Calculated properties

hexagonal close-packed Ca (starting from the Cmcm structure) was studied in PBEsol, where its V/N equals 41 Å^3/atom. Measurements on Ca (Fm-3m) find a volume of 43.63 Å³/atom (299 K, diffraction).
ZnTe [F-43m] was studied in PBEsol, where its V/N equals 28 Å^3/atom. Experimentally, ZnTe (F-43m) has a volume of 28.08 Å³/atom (diffraction).
Ag1 Cd1 Sb1 [F-43m] was studied in PBEsol, where its V/N equals 23 Å^3/atom.
Within GFN1-xTB (tight binding), fcc Cu is found to have a V/N of 14 Å^3/atom. As measured, Cu (Fm-3m) has a volume of 11.50 Å³/atom (diffraction).
Within MACE-MPA-0 (machine-learned potential), Ag1 Au2 Sn1 [P-6m2] is found to have a V/N of 23 Å^3/atom.
SrIn4 [I4/mmm] was studied in r²SCAN, where its V/N equals 29 Å^3/atom.
body-centered cubic Nb was studied in BLYP, where its V/N equals 19 Å^3/atom. In experiments on Nb (Im-3m), the volume is 17.98 Å³/atom (diffraction).
Within PBE, CuAl2-type Ta<sub>2</sub>Ni is found to have a V/N of 16 Å^3/atom. When it is measured, the volume is 15.55 Å³/atom (diffraction).